Computed values

Within DFT-HSE06, BeGePAs (I212121) is found to have a computed lowest direct band-gap energy E_dir of 1.787 eV.
RhCu3Ag (Cm) was studied in MACE-MPA-0 (machine-learned potential), where its polycrystalline transverse sound velocity equals 2.043 km/s and its Debye temperature derived from elastic moduli equals 286.0 K.
Within DFT-PBEsol, LaIrH6 (R-3m) is found to have an average volume per atom of 9.0 Å3/atom.
HgZn3Se2Te2 (R3m) was studied in DFT-PBEsol, where its elastic modulus C44 equals 18.31 GPa, its ν (Hill average) equals 0.326, its v_L (polycrystal) equals 3.542 km/s, its polycrystalline transverse sound velocity equals 1.799 km/s and its Debye temperature derived from elastic moduli equals 201.0 K.
MgCdHf2O6 (Amm2) was studied in DD-r2SCANH, where its computed E_g equals 5.95 eV.
yttrium orthoaluminate (P21/m) was studied in DFT (LDA) (remark: without LO-TO splitting), where its maximum zone-center phonon frequency (no LO-TO splitting) equals 792 cm-1.
In the lab, AgNCO (P21/m) shows a volume of 14.89 Å³/atom (diffraction). Within r2SCAN+D3(BJ), AgNCO (P21/m) is found to have an average volume per atom of 14.1 Å3/atom.
Within r2SCAN+SOC, AlTlBi2 (I-42d) is found to have an average volume per atom of 36.8 Å3/atom.
Ti6HfNb2In3 (Cmmm) ((001) biaxial strain, ε = -2.4%) was studied in DFT-r2SCAN, where its maximum first-shell bond length around titanium equals 3.662 Å and its perpendicular strain ε_⊥ along the (001) normal equals 3.208 %.
YZrSnC (P-3m1) was studied in HSEsol, where its electronic DOS in a window of about ±0.2 eV centered on the Fermi energy equals 0.317 states/eV per atom.
Within HSE12, ScAl3O6 (P-6m2) is found to have a computed E_g of 4.92 eV.
Within Tersoff (force field), Ge3Si7 (R3m) is found to have a compression modulus of 91 GPa.
Within PET-OMat-S (machine-learned potential), La4Se3SCl4 (Pm) ((001) biaxial strain, ε = +1.2%) is found to have an average volume per atom of 25.5 Å3/atom.
Within rVV10, InAl3Se4 (P63mc) is found to have a compression modulus of 30 GPa.
LiTiPtGa (F-43m) was studied in DFT-HSE06, where its computed lowest direct band-gap energy E_dir equals 2.211 eV and its hole conductivity effective mass (directional harmonic mean) equals 0.890 m0.
CdI2-type silicon disulfide (P-3m1) (uniaxial strain ε = +2.25% along [11-20]) was studied in rev-vdW-DF2, where its energy difference ΔE with respect to the unstrained lattice equals 5.034 meV per atom and its uniaxial stress (tension positive) equals 3.812 GPa.
Within rVV10, NbWSSe3 (P3m1) (remark: without LO-TO splitting) is found to have a maximum zone-center phonon frequency (no LO-TO splitting) of 362 cm-1.
Ge2S2SeTe (P3m1) was studied in r2SCAN+rVV10, where its electronic DOS in a window of about ±0.2 eV centered on the Fermi energy equals 0.417 states/eV per atom.
Within DFT-PBEsol, BeCdGe2P4 (I-4) is found to have an elastic modulus C13 of 58.38 GPa, an elastic modulus C33 of 127.6 GPa, an elastic modulus C44 of 61.17 GPa, a ν (Hill average) of 0.251, a v_L (polycrystal) of 5.915 km/s and a polycrystalline transverse sound velocity of 3.409 km/s.
MgCdO2 (R-3m) was studied in DFT (LDA), where its formation energy from the elements equals -1.97 eV/atom.
MgSc3C (Pm-3m) was studied in DFT-PBEsol, where its ν (Hill average) equals 0.267, its v_L (polycrystal) equals 7.202 km/s, its polycrystalline transverse sound velocity equals 4.064 km/s and its Debye temperature derived from elastic moduli equals 503.2 K.
Within DFT-PBEsol, Mg3Y2Zr (P4/mmm) is found to have a lowest Γ-point phonon frequency excluding acoustic modes (imaginary reported as negative) of 84.84 cm-1, a phonon-limited basal-plane resistivity at 300 K of 116.0 micro-ohm cm, an e-ph resistivity at 300 K (I ∥ c) of 89.77 micro-ohm cm, an electron-phonon coupling constant λ of 0.574 and a conduction-electron mean free path at 300 K of 2.098 nm.
Within SevenNet-l3i5+D3(BJ) (machine-learned potential), SrCaBi2O6 (R3) is found to have a VRH shear modulus G of 39.93 GPa, an isotropic Young's modulus in the Voigt–Reuss–Hill (VRH) scheme of 103.7 GPa, an elastic modulus C11 of 160.7 GPa, an elastic modulus C12 of 83.41 GPa, an elastic modulus C13 of 55.23 GPa and an elastic modulus C33 of 100.3 GPa.
Within N12, LaPtSn3 (I4mm) is found to have a formation energy from the elements of -0.74 eV/atom.
WMoRh2 (Pmmm) was studied in DFT-HSE06, where its compression modulus equals 319 GPa.
Experimentally, WO3 (P4/ncc) has a = 5.288, c = 7.863 Å (diffraction). Experimentally, WO3 (P21/c) has a density of 7.16 g/cm³ (crystalline, approximate). tetragonal tungsten(VI) oxide (P4/ncc) was studied in DFT-r2SCAN, where its a equals 5.221 Å, its c-axis length equals 7.947 Å, its crystal density equals 7.110 g cm⁻³, its mean nearest-neighbour distance equals 1.818 Å and its maximum first-shell bond length around oxygen equals 1.896 Å.
Within WC, CeFe2Si2 (I4/mmm) is found to have an electronic DOS in a window of about ±0.2 eV centered on the Fermi energy of 1.076 states/eV per atom.
In4NSbPAs (Cm) was studied in DFT-PBEsol, where its average volume per atom equals 25.0 Å3/atom.
CaAg2 (Imma) was studied in HISS, where its computed E_g equals 0.00 eV.
Sb4Se4ICl3 (Cm) was studied in MACE-MPA-0+D3(BJ) (machine-learned potential), where its average volume per atom equals 29.8 Å3/atom.
D022 niobium trialuminide ((110) biaxial strain, ε = -1.6%) was studied in optB88-vdW (remark: without LO-TO splitting), where its maximum zone-center phonon frequency (no LO-TO splitting) equals 361 cm-1.
Within DFT-HSE06, HgSnBiAs (I212121) (remark: doubtful: it includes the strain energy of another functional's geometry) is found to have a formation energy from the elements of 0.04 eV/atom.